{"compound": "SrAg2SiS4", "space_group": "#23", "method": "DFT-r2SCAN", "longitudinal e_max [C/m2]": 0.11, "max. longitudinal piezo coefficient d [pC/N]": 2.5, "largest piezoelectric shear constant d [pC/N]": 7.1, "unsigned hydrostatic piezo coefficient dh [pC/N]": 0.0, "effective g33 along the optimum direction [mV m/N]": 23.3, "maximum k_t² [%]": 0.1}
{"compound": "C14H14CdN4S2", "space_group": "P21/c", "method": "r2SCAN+rVV10", "vibrational Helmholtz free energy at 50 K [meV atom⁻¹]": 199, "vibrational Helmholtz free energy at 100 K [meV atom⁻¹]": 197, "vibrational Helmholtz free energy at 200 K [meV atom⁻¹]": 189, "vibrational Helmholtz free energy at 298 K [meV atom⁻¹]": 178, "vibrational Helmholtz free energy at 600 K [meV atom⁻¹]": 121, "vibrational Helmholtz free energy at 1000 K [meV atom⁻¹]": 8}
{"compound": "heazlewoodite-type Ni3Se2", "method": "DFT-r2SCAN", "volume [Å3/atom]": 14.9, "expt.": "volume 15.21 Å³/atom (diffraction)"}
{"compound": "hexagonal Li3P", "system": "at 300 K", "method": "DFT-r2SCAN", "lattice thermal conductivity (κl) along [100] [W/mK]": 3.7, "b-direction phonon thermal conductivity kph [W/mK]": 3.7, "lattice thermal conductivity κl in the c direction [W/mK]": 3.4}
{"compound": "BaLaAuTe3", "space_group": "Cmcm", "system": "electrons", "method": "r2SCAN + spin-orbit coupling", "remark": "The undoped crystal's own electrons and holes change the coefficient by 10 μV/K or more up to 10¹⁸ per cm³ at 900 K, and the second set's often at heavier doping and lower temperature too. Those values hang on the gap, and on giving electrons and holes the same relaxation time. r2SCAN usually makes a gap too narrow. HSE06 gives these bands a gap of 1.17 eV", "thermoelectric power at 900 K and a carrier density of 1e+18 cm⁻³ [μV K⁻¹]": -583, "thermoelectric power at 900 K and a carrier density of 1e+19 cm⁻³ [μV K⁻¹]": -436, "thermoelectric power at 900 K and a carrier density of 1e+20 cm⁻³ [μV K⁻¹]": -243, "thermoelectric power at 900 K and a carrier density of 1e+21 cm⁻³ [μV K⁻¹]": -78}
{"compound": "Ca4CuP3", "space_group": "#194", "method": "DFT-r2SCAN", "high-frequency dielectric constant": 8.29, "ionic dielectric constant": 8.19, "refraction index": 2.88, "birefringence δ": 0.161, "reflectance R (hν < Eg)": 0.235, "electronic contribution to the polarizability [Å³ per formula unit]": 31.6}
{"compound": "AgCu3In4Te8", "space_group": "P1", "method": "DFT-r2SCAN", "fixed-lattice dE_CBM/dT at 300 K [meV/K]": -0.12, "CBM ZPR (fixed lattice) [meV]": -10, "conduction band edge shift at 300 K (fixed lattice) [meV]": -41}
{"compound": "ScTaO4", "space_group": "C2/c", "system": "holes", "method": "HSE06 + spin-orbit coupling", "thermoelectric power at 900 K and a carrier density of 1e+18 cm⁻³ [μV K⁻¹]": 808, "thermoelectric power at 900 K and a carrier density of 1e+19 cm⁻³ [μV K⁻¹]": 610, "thermoelectric power at 900 K and a carrier density of 1e+20 cm⁻³ [μV K⁻¹]": 412, "thermoelectric power at 900 K and a carrier density of 1e+21 cm⁻³ [μV K⁻¹]": 218}